DFT results

Crystal & Space group & System & Functional & Remark & Volume [Å³ per atom] & experiment \\
\hline
rhombohedral Mg$_{5}$ZnO$_{6}$ & R32 & under biaxial strain of -1% in the (0001) plane & WC & - & 11.2 & - \\
trigonal ordered Ba$_{0.5}$Sr$_{0.5}$Si$_{4}$O$_{9}$ & P312 & - & r2SCAN & - & 12.1 & - \\
orthorhombic CaB$_{2}$Te$_{4}$ & Cccm & - & SevenNet-0 (machine-learned potential) & - & 27.2 & - \\
hexagonal ordered LiBaP$_{0.5}$As$_{0.5}$ & P$\bar{6}$m2 & - & PET-OMat-S+D3(BJ) (machine-learned potential) & - & 25.6 & - \\
MnSn2 & P4/mmm & - & r2SCAN & not the ground state & 24.0 & MnSn2 (I4/mcm): volume 20.13 Å³/atom (diffraction) \\
orthorhombic FePtNi$_{2}$ & F222 & - & r2SCAN+rVV10 & - & 12.1 & - \\
tetragonal MgIr$_{4}$Zn$_{2}$Ga & P4/mmm & - & HSE06 & - & 13.8 & - \\
L12 FeCu$_{3}$ & Pm$\bar{3}$m & - & PBEsol & not the ground state & 11.5 & - \\
tetragonal Zr$_{3}$Te$_{2}$ & I4/mmm & - & r2SCAN+D3(BJ) & - & 25.4 & - \\
tetragonal Ba$_{2}$TaO$_{4}$ & I4/mmm & 4 GPa & SevenNet-0 (machine-learned potential) & - & 16.0 & - \\
tetragonal MnAg$_{2}$ & P4/nmm & - & SevenNet-l3i5 (machine-learned potential) & not the ground state & 17.5 & - \\
triclinic WOI$_{4}$ & P$\bar{1}$ & - & rVV10 & - & 31.4 & - \\
tetragonal ordered SnS$_{0.2}$Se$_{0.4}$Te$_{0.4}$ & I4mm & - & PBEsol & - & 28.0 & - \\
rhombohedral Hf$_{5}$Ga$_{2}$C$_{3}$ & R$\bar{3}$m & 12 GPa & HSE06 & - & 14.6 & - \\
tetragonal BaCuSn & P4/nmm & - & LDA & - & 26.4 & - \\
orthorhombic ordered AlAs$_{0.5}$Sb$_{0.5}$ & Pmn2$_{1}$ & 1.5 GPa & PBEsol & - & 25.3 & - \\
tetragonal SrAc$_{2}$S$_{2}$H$_{4}$ & I4/mmm & - & HSE06 & - & 19.0 & - \\
cubic ZnRh$_{2}$In & Fm$\bar{3}$m & - & LDA & - & 14.4 & - \\
rhombohedral RbOsF$_{6}$ & R$\bar{3}$m & - & MACE-MPA-0 (machine-learned potential) & - & 18.4 & - \\
cubic PtIn$_{4}$ & Pm$\bar{3}$m & - & rev-vdW-DF2 & - & 28.2 & - \\
hexagonal ScHfO$_{2}$ & P6$_{3}$/mmc & - & LDA & - & 10.8 & - \\
tetragonal VGeO$_{4}$ & I$\bar{4}$ & - & r2SCAN & - & 17.8 & - \\
CsRb2NbSe3Te & Cm & +2% uniaxial strain along [010] & AM05 & - & 40.6 & - \\
trigonal Te$_{4}$AsP$_{3}$Cl$_{4}$ & P3m1 & - & HSE06+D3 & - & 27.3 & - \\